Measurements on ZnY (Pm-3m) find a C44 of 47.3 GPa (single crystal, single-crystal measurement) and a Debye temperature of 307 K (from the elastic constants, on a single crystal). At the GGA-PBEsol level, B2 ZnY (Pm-3m, #221) shows a stiffness matrix element C44 of 47.38 GPa, a ν (Hill average) of 0.276, a speed of sound (longitudinal, polycrystalline) of 4.399 km/s, a S-wave velocity of the polycrystalline material of 2.449 km/s and a Debye characteristic temperature from elastic data of 290.7 K.
At the MS-PBEl level, ZnSnSSe (P63mc, #186) ((0001)-plane biaxial strain: -0.5%) shows a harmonic average of the effective mass of holes over crystal directions of 0.633 m_0.
According to HISS, C10H12N4O5Se (P1) (remark: doubtful) has an electron effective mass m* of 4.42 m_0.
At the PBEsol+D3 level, Li2BeSiTe4 (P1, #1) ((001)-plane biaxial strain: +4.5%) shows an electron effective mass m* of 0.43 m_0.
According to PBEsol+DMFT, Ni3Te4 (R-3m) (at 5 GPa) has a highest long-lived on-site d-electron moment in the paramagnetic (PM) phase of 0.131 μ_B, a max. d-shell μ_inst of 0.997 μ_B and a ratio of the quasiparticle effective mass to the band mass of 1.273.
According to AM05, Mg5RhCu (P4/mmm, #123) has a compression modulus of 60 GPa.
At the r²SCAN level, BeHg3S4 (P-43m, #215) (at 2 GPa) shows a harmonic average of the effective mass of holes over crystal directions of 0.857 m_0 and a median optical transition energy of 4.937 eV.
According to r2SCAN+D3(BJ), SnBr2I2 (C2/c, #15) (at 1 GPa) has a calculated energy band gap of 2.29 eV.